Calculations on Sr2SeI2 (No. 164) with LDA yield a calculated electronic band gap of 2.70 eV.
Calculations on the vanadium tungsten boride VWB4 (No. 47) (uniaxially strained by -1% along [100]) with r2SCAN+SOC yield a calculated electronic band gap of 0.00 eV.
With PBEsol, we obtain for In3AsSb2 (No. 164) a calculated electronic band gap of 0.00 eV.
With r2SCAN, we obtain for the titanium indium aluminum oxide TiIn2AlO6 (No. 146) (biaxial ε∥ = -1%, (0001) plane) a calculated electronic band gap of 0.00 eV.
Calculations on Zr3O (P6322) (+3% biaxial strain in the (11-20) plane) with r2SCAN yield a calculated electronic band gap of 0.00 eV.
With LAK, we obtain for Tl2VSCl5 (No. 107) (constrained to the Tl2TaSCl5 lattice) a calculated electronic band gap of 1.20 eV.
Calculations on C8H2I4O4 (C2/m) with r2SCAN+D3(BJ) yield a calculated electronic band gap of 2.73 eV.
Calculations on Al3BN2Sb2 (No. 6) with sX-LDA yield a calculated electronic band gap of 0.00 eV.
Calculations on the magnesium silicide MgSi2 (No. 136) with HSEsol yield a calculated electronic band gap of 0.00 eV.
With revTPSS, we obtain for ZrIr2Au intermetallic (No. 123) (uniaxially strained by -2% along [001]) a calculated electronic band gap of 0.00 eV.
Calculations on LaCe2Sn3Bi6 intermetallic (No. 12) with HSE06 yield a calculated electronic band gap of 0.00 eV.
Calculations on Li3UO4 (I4/mmm) with PBEsol0 yield a calculated electronic band gap of 4.08 eV.
With OFR2, we obtain for Cu4Ni2SiGeO10 (No. 8) a calculated electronic band gap of 0.00 eV.
Calculations on In4SbTe3S (Cm) with HSE06 yield a calculated electronic band gap of 0.00 eV.
Calculations on the rubidium manganese chloride Rb3MnCl5 (No. 140) (constrained to the Cs3MnCl5 lattice) with HISS yield a calculated electronic band gap of 5.86 eV.
Calculations on AlTe (Fm-3m) with N12-SX yield a calculated electronic band gap of 0.00 eV.
Experimentally, SrCuSeF (P4/nmm) has an optical gap of 2.8 eV (at an unstated temperature, by optical transmission, on a film). Calculations on SrCuSeF (No. 129) with LC-ωPBE yield a calculated electronic band gap of 7.43 eV.
With HSE06, we obtain for Zr3TiC2Sn2 (No. 156) (uniaxially strained by +3.6% along [11-20]) a calculated electronic band gap of 0.00 eV.
With AM05, we obtain for Ta2Au3 intermetallic (No. 139) (uniaxially strained by -1% along [100]) a calculated electronic band gap of 0.00 eV.
With r2SCAN50, we obtain for the strontium silver sulfide SrAg2S2 (No. 164) a calculated electronic band gap of 4.43 eV.
Calculations on the magnesium selenide MgSe2 (No. 58) with CAM-B3LYP yield a calculated electronic band gap of 5.02 eV.
With revM06, we obtain for C8H26Al2N4 (No. 2) (external pressure of 3 GPa) a calculated electronic band gap of 6.94 eV.
With DD-RSH-CAM, we obtain for C10H2F4O2S (No. 2) (external pressure of 1 GPa) a calculated electronic band gap of 5.98 eV.
With HSE06, we obtain for YP5 (P21/m) (+1% uniaxial strain along [100]) a calculated electronic band gap of 0.70 eV.
Calculations on Ra4SrTe5 (R-3m) with HSE06 yield a calculated electronic band gap of 2.52 eV.
In the lab, Ni3Se4 (C2/m) shows a band gap of 0 eV (metallic, no gap). With PBEsol+DMFT, we obtain for spinel trinickel tetraselenide a calculated electronic band gap of 0.00 eV.
With optB86b-vdW+U, we obtain for Cu2InAlSSe3 (No. 1) a calculated electronic band gap of 1.07 eV.
Calculations on the indium aluminum arsenide InAl2As3 (No. 8) (Cm ordered phase) with SCAN0 yield a calculated electronic band gap of 2.79 eV.
With PBEsol, we obtain for Nb7C2N5 (No. 71) (Immm chemical order, 29% hetero-pairs) a calculated electronic band gap of 0.00 eV.
With CAM-B3LYP, we obtain for the beryllium mercury zinc selenide BeHgZn2Se4 (No. 160) a calculated electronic band gap of 4.39 eV.
With optB88-vdW, we obtain for MoCu2 intermetallic (No. 139) a calculated electronic band gap of 0.00 eV.
Calculations on CrGeAl2 (I4/mmm) with PBEsol+SOC yield a calculated electronic band gap of 0.00 eV.